Formula  Space group  Case  Method  Calculated bandgap [eV]  experimental value
K2ZnGeCl6  R3  +3% biaxial strain in the (10-10) plane  DFT-PBEsol  3.56  -
cubic double perovskite strontium aluminum niobate  -  -  DD-RSH-CAM  5.76  -
BaMgAg  I4/mmm  -  PBEsol+SOC  0.00  -
LaScPtSi2  I-4m2  -  HSE12s+SOC  0.00  -
HfZrRu2Sb2  P-4m2  +2.4% uniaxial strain along [110], other dimensions held  DFT-HSE06  0.00  -
ZrTa2C  C2/m  -  TM  0.00  -
Be2Cd3Se2Te3  Imm2  P = 2 GPa  r²SCAN+D4  1.41  -
HfSnS2Te2  P3m1  +2% axial strain in the [11-20] direction  DFT (LDA)  0.00  -
TaTiW8  P-1  -  LAK  0.00  -
gamma-tungsten trioxide  -  -3% axial strain in the [100] direction  r²SCAN+rVV10  2.68  WO3 (P21/c): band gap 2.7 eV (n-type)
PbZn3SeTe3  Pmm2  at the lattice parameters of PbCd3SeTe3  DFT-PBEsol  0.76  -
ordered Si0.25Ge0.75S2  P1  -  HSE06+D3(BJ)  3.44  -
ordered PtGeTe0.5S0.5  P21  -  PBE0-1/3+SOC  1.67  -
In4NAs2Sb  I-4  -  DFT-r2SCAN  0.00  -
cubic CaZrF6  Fm-3m  -  DD-r²SCANH  13.70  -
Ga5NP3As  R3m  -  LAK  0.00  -
BeZn4SeTe4  Imm2  +0.5% biaxial strain in the (100) plane  DFT-HSE06  2.34  -
α-krypton difluoride  -  -  HSE06+D3  5.42  -
Pt8NiPd  P4/m  (001)-plane biaxial strain: +1.6%, cell clamped out of plane  PBEsol+DMFT  0.00  -
Cu2PbTe3  Imm2  -  SOGGA  0.00  -
TiZrTaSe6  P3m1  (0001)-plane biaxial strain: +1.5%, cell clamped out of plane  HSE12  0.00  -
nickel germanide  P63/mmc  -  DFT (LDA)  0.00  -
PbFCl-type lanthanum fluorosulfide  -  -  PBEsol+D3(BJ)  1.22  band gap 2.8 eV (optical absorption edge)
Sc4Nb3VSi4  I-42m  -  DFT-r2SCAN  0.00  -
cadmium cyanamide  R-3m  -  DFT-PBEsol  2.24  -
Cu2SnCl6  R3  -  TASK  1.22  -
ordered Pb2CdSe2.5Te0.5  P-3m1  (0001)-plane biaxial strain: -0.75%  DFT (LDA)  0.19  -
Cu2TiTe3  Imm2  -  optPBE-vdW  0.23  -
Ba2O2Te  C2/m  -  HISS  2.26  -
SbInSe2  R-3m  -  DFT-r2SCAN  0.00  -
V2W  P-3m1  -  DFT-HSE06  0.00  -
SrZn2PbTeSe3  Pm  -  evGW0@r²SCAN  2.29  -